| Compound | Symmetry | Theory | Result | experiment |
|---|---|---|---|---|
| Ca₃C₃Cl₂ | C2/m, monoclinic | r2SCAN+rVV10 | volume 18.7 A^3/atom | - |
| LiNbF6 | R-3 | r²SCAN | compression modulus 12 GPa | - |
| CsCoO(BO3) | P1 | r2SCAN+U | volume 17.6 A^3/atom | - |
| NaFe5O8 | Pmna | r2SCAN+U | calculated E_g^dir 2.21 eV | - |
| rubidium lead antimonide RbPbSb | Imm2, orthorhombic | HSEsol | magnetic moment per atom 0.00 μB/atom | - |
| lithium barium arsenide Li₂BaAs₂ | I4/mmm, tetragonal | HSE06 | calculated E_g^dir 1.07 eV | - |
| AlCdBTe₄ | I4̄, tetragonal | HSEsol | E_f -0.26 eV per atom | - |
| potassium iron oxide KFeO₂ | P4₁2₁2, tetragonal | r2SCAN+U | largest atomic magnetic moment 3.68 μ_B; spontaneous magnetization 0.00 T; min(E_non-FM) − E_FM -319 meV per magnetic atom | KFeO2 (Pbca): ordered moment 3.91 μB (for Fe, neutron powder diffraction) |